How well do first-principles methods describe Ag5PS4Cl2 (Amm2)?

Band gap: calculated: HSE06 hybrid DFT 2.58 eV; revPBE 1.48 eV; DFT-LDA 1.24 eV; r2SCAN+D4 1.89 eV; DD-r2SCANH with spin-orbit coupling 3.05 eV; PBE+D3 1.40 eV; PBE0@PBE 3.33 eV; r2SCAN meta-GGA 1.83 eV; HSE06@PBE 2.49 eV; DFT (PBEsol) 1.34 eV; LAK 1.93 eV; TPSS 1.60 eV; DFT (PBE) 1.33 eV; HSEsol 2.55 eV | experiment: 2.71 eV (powder, UV-vis-NIR diffuse reflectance)
Volume: calculated: r2SCAN+rVV10 21.04 Å³/atom; DFT (PBE) 22.15 Å³/atom; DFT-LDA 19.61 Å³/atom; r2SCAN+D4 21.08 Å³/atom; DFT (PBEsol) 20.52 Å³/atom; PET-MAD-S 1.6 (machine-learned potential) 21.55 Å³/atom; r2SCAN meta-GGA 21.54 Å³/atom; LAK 23.11 Å³/atom; PET-OMAD-S (machine-learned potential) 20.54 Å³/atom; PET-OMat-S (machine-learned potential) 22.12 Å³/atom; MACE-MPA-0 (machine-learned potential) 22.6 Å³/atom | experiment: 21.53 Å³/atom (diffraction)